Computed values

DFT (PBEsol) predicts that ZrAl3-type Pd3In [I4/mmm, tetragonal] (+2% uniaxial strain along [001], other dimensions held) has a density of states within about 0.2 eV of the Fermi energy of 0.495 states/eV per atom, a ΔE vs. the undeformed cell of 3.930 meV per atom and a σ (uniaxial, tension positive) of 3.954 GPa. r2SCAN meta-GGA gives Ge4As7N [R3, rhombohedral] a lowest optical phonon frequency at Γ (imaginary shown as negative) of 21.77 cm^-1. optPBE-vdW predicts that BiSbAs2 [R3m] has a cell volume per atom of 30 A^3/atom. r²SCAN+rVV10 predicts that ordered CdSiAs0.5Sb1.5 [C2, monoclinic] has a reciprocal of the direction-averaged inverse hole effective mass of 0.106 m_e. r2SCAN meta-GGA gives La6MoO12 [R-3] (at 2 GPa) a lowest optical phonon frequency at Γ (imaginary shown as negative) of 85.93 cm^-1, a direction-averaged optical dielectric constant of 4.605, a mean long-wavelength refractive index of 2.146 and a birefringence (n_e − n_o) of -0.071. PET-MAD-S 1.6 (machine-learned potential) predicts that AlB2P3 [P3m1, trigonal] (at 2.5 GPa) has a cell volume per atom of 14 A^3/atom. HSE06 hybrid DFT predicts that Au2O3 [Fdd2, orthorhombic] has a cell volume per atom of 13 A^3/atom. As measured, it has a volume of 12.95 Å³/atom (diffraction). DFT-LDA predicts that Cd5OTe4 [I-4m2, tetragonal] has a reciprocal of the direction-averaged inverse hole effective mass of 0.618 m_e. HSE06 hybrid DFT predicts that NiAs-type SnCu [P63/mmc] (+1.2% biaxial strain in the (10-10) plane) has a theoretical E_g of 0.0 eV. PET-MAD-S 1.6 (machine-learned potential) gives chalcopyrite CuInS2 [I-42d, tetragonal] (+1.5% biaxial strain in the (001) plane) an orientation-averaged phonon thermal conductivity at room temperature of 6.366 W m-1 K-1, a κ_L (⊥ c, 300 K) of 6.320 W m-1 K-1, a lattice thermal conductivity κ_L along c at room temperature of 6.457 W m-1 K-1 and a Tr(κ_L)/3 at room temperature with zero isotopic mass variance of 6.382 W m-1 K-1. Experimentally, unstrained CuInS2 (chalcopyrite, I-42d) has a thermal conductivity of 0.037 W/(cm K). DFT (PBEsol) gives AuPbAsO4 [P-1, triclinic] an elastic-constant Debye temperature T_D of 188.2 K. PET-OMat-S (machine-learned potential) gives ordered AlP0.125As0.875 [R3m, rhombohedral] an E_form of -0.5 eV/atom. DFT (PBEsol) predicts that TiPdCuIn [F-43m, cubic] has a bulk modulus B_0 of 150 GPa. HSE06 hybrid DFT gives MgAl2Se4 [Cccm] a theoretical E_g of 2.2 eV. rev-vdW-DF2 gives Pb3Bi2Se6 [R-3m, rhombohedral] a reciprocal of the direction-averaged inverse hole effective mass of 0.157 m_e, a Hill-averaged shear modulus G_H of 24.74 GPa, a Hill-averaged Young's modulus of 61.83 GPa, a C11 of 81.45 GPa and a C12 of 22.61 GPa. r²SCAN+D3(BJ)-ATM gives LuScAl2O6 [R3, rhombohedral] a direction-averaged optical dielectric constant of 3.886, a mean long-wavelength refractive index of 1.971 and a birefringence (n_e − n_o) of -0.055. DFT-LDA predicts that Sr2YAgSe4 [P2/m] has a theoretical E_g of 0.7 eV. HSE06 hybrid DFT gives La2RhAuC [P4/mmm, tetragonal] a C33 of 321.3 GPa, a C44 of 23.85 GPa, a Hill-averaged Poisson ratio of 0.319, a longitudinal sound velocity v_l (polycrystalline) of 4.213 km/s, a polycrystalline transverse sound velocity of 2.173 km/s and an elastic-constant Debye temperature T_D of 258.1 K. SOGGA predicts that CoPdSi [F-43m, cubic] has a lowest optical phonon frequency at Γ (imaginary shown as negative) of 248.7 cm^-1. DFT (PBEsol) predicts that Ba3CaFe2O9 [P-3m1, trigonal] (remark: not the ground state; doubtful: the gap is so narrow that the bands may be inverted) has a reciprocal of the direction-averaged inverse hole effective mass of 1.409 m_e. DFT-LDA gives antifluorite Na2Se [Fm-3m, cubic] a cell volume per atom of 25 A^3/atom. In experiments on Na2Se (Fm-3m), the volume is 26.31 Å³/atom (diffraction). r²SCAN+D3(BJ)-ATM predicts that Ba4Pt2ZnCuSb4 [Imm2] (-3% uniaxial strain along [001]) has a density of states within about 0.4 eV of the Fermi energy of 0.229 states/eV per atom, a ΔE vs. the undeformed cell of 8.086 meV per atom and a σ (uniaxial, tension positive) of -2.937 GPa. SG4 gives ordered Zn1.5Cd0.5InPN4 [P1, triclinic] a cell volume per atom of 12 A^3/atom. DFT-LDA gives BaZnOSe [P3m1, trigonal] (on the lattice of BaZnOTe) a theoretical minimum direct band gap of 1.462 eV.